Calculated properties

tricalcium dinitride [No. 164] (biaxially strained by -1.2% in the (10-10) plane) was studied in HSE, where its volume equals 17.1 Å³/atom.
Within r2SCAN+rVV10, ZnV2Ga4 [I4/mmm] is found to have a volume of 15.1 Å³/atom.
Sr2In2O5 [No. 121] was studied in r2SCAN+D4, where its volume equals 16.0 Å³/atom. In the lab, Sr2In2O5 (Ima2) shows a volume of 15.46 Å³/atom (diffraction).
Cs4GaI5 [No. 79] was studied in GGA-PBEsol, where its volume equals 51.4 Å³/atom.
Within r²SCAN, In2Te [No. 12] (biaxially strained by -3% in the (001) plane) is found to have a volume of 30.2 Å³/atom.
Within BEEF-vdW, Mg4NiZn3 [No. 123] is found to have a volume of 17.3 Å³/atom.
alpha-carbon monoxide (at a pressure of 1 GPa) was studied in LDA, where its volume equals 14.6 Å³/atom.
Within HSE, SrAuAs [P63/mmc] is found to have a volume of 24.9 Å³/atom.
Within LAK, BeZnS2 [No. 115] (uniaxially strained by +3% along [001]) is found to have a volume of 17.6 Å³/atom.
Within Stillinger-Weber (force field), Cd3HgZn2Se6 [P1] is found to have a volume of 26.0 Å³/atom.
Within PET-OMat-S+D3(BJ) (machine-learned potential), Sc2S2Se [No. 71] is found to have a volume of 21.9 Å³/atom.
Within PBEsol+D3(BJ), MgCuP [No. 216] is found to have a volume of 15.4 Å³/atom.
Within r2SCAN-L, TaIrRhIn [No. 119] is found to have a volume of 16.4 Å³/atom.
Sn2PtS4Se2 [No. 156] was studied in LDA, where its volume equals 21.0 Å³/atom.
GeBiTe3 [No. 162] was studied in rVV10, where its volume equals 34.9 Å³/atom.
CrTiSi3C5 [No. 156] (biaxially strained by +0.5% in the (0001) plane) was studied in HSE, where its volume equals 11.1 Å³/atom.
Within GGA-PBEsol, CrFeIr2 [I-4m2] (remark: doubtful) is found to have a volume of 12.5 Å³/atom.
ZrTaSnSe6 [No. 156] was studied in vdW-DF2, where its volume equals 27.9 Å³/atom.
MgTiAuPt [No. 216] was studied in MACE-MPA-0 (machine-learned potential), where its volume equals 16.6 Å³/atom.
La2InGe [P4/mmm] was studied in GGA-PBEsol, where its volume equals 27.0 Å³/atom.
Within r2SCAN+rVV10, Ga2Si2O7 [No. 227] is found to have a volume of 8.5 Å³/atom.
Ca2PtO4 [No. 55] was studied in vdW-DF-cx, where its volume equals 12.5 Å³/atom.
Within r²SCAN, nickel diarsenate [No. 12] (at a pressure of 15 GPa) is found to have a volume of 10.5 Å³/atom. In experiments on Ni2As2O7 (P1) at ambient pressure, the volume is 11.44 Å³/atom (295 K, diffraction).
Nb2Ni [No. 140] was studied in GGA-PBEsol, where its volume equals 15.2 Å³/atom.
LuIrSi3 [No. 107] was studied in HSE, where its volume equals 16.6 Å³/atom.
Within AM05, MgTiGa2 [No. 123] (uniaxially strained by +1.6% along [001]) is found to have a volume of 16.1 Å³/atom.
Within r²SCAN, ordered Cd0.25Zn0.75Te [No. 160] is found to have a volume of 30.2 Å³/atom.
Within GGA-PBEsol, Ruddlesden-Popper Ba2ZrO4 [No. 139] (biaxially strained by -1.5% in the (001) plane) is found to have a volume of 16.2 Å³/atom. Experiment gives unstrained Ba2ZrO4 (I4/mmm) a volume of 17.16 Å³/atom (diffraction).
Within SevenNet-l3i5 (machine-learned potential), LaCuO3 [No. 40] is found to have a volume of 14.2 Å³/atom. In the lab, LaCuO3 (P4/mmm) shows a volume of 11.59 Å³/atom (diffraction).
Within GGA-PBEsol, PbO [P213] is found to have a volume of 19.0 Å³/atom. As measured, PbO (P4/nmm) has a volume of 19.68 Å³/atom (77 K, diffraction).
Within SCAN+rVV10, TaNbMo4 [P-3m1] is found to have a volume of 16.1 Å³/atom.
Within LDA, BeHgCd2S4 [No. 160] is found to have a volume of 21.6 Å³/atom.